[MS0] BaCa3S4 [P4/mmm] (remark: doubtful): mh* (harmonic average over directions) = 0.563 m_0
[rSCAN] Cd2Cu2PAs [P-6m2]: electronic density of states near the Fermi level (within about 0.2 eV) = 0.255 states/eV per atom
[optB88-vdW] BiSbSeTe2 [C2]: volume per atom = 33.6 Å3/atom
[r²SCAN] Mg-Y-Co compound Mg3Y4Co2 [P2/m], ε_[100] = -0.75%, uniaxial: volume per atom = 23.9 Å3/atom
[vdW-DF-cx] HfTiCr4 [Pmma], -4.5% uniaxial strain along [100]: electronic density of states near the Fermi level (within about 0.4 eV) = 0.743 states/eV per atom
[PET-OMAD-S (machine-learned potential)] Bi2GeTe4 [I-4m2]: volume per atom = 32.3 Å3/atom [observed: Bi2GeTe4 (R-3m): volume 29.61 Å³/atom (diffraction)]
[rev-vdW-DF2] SnMo2S5Te [P3m1]: volume per atom = 20.4 Å3/atom
[GGA-PBEsol] moissanite-6H (SiC): volume per atom = 10.4 Å3/atom [observed: volume 10.36 Å³/atom (6-layer polytype, diffraction)]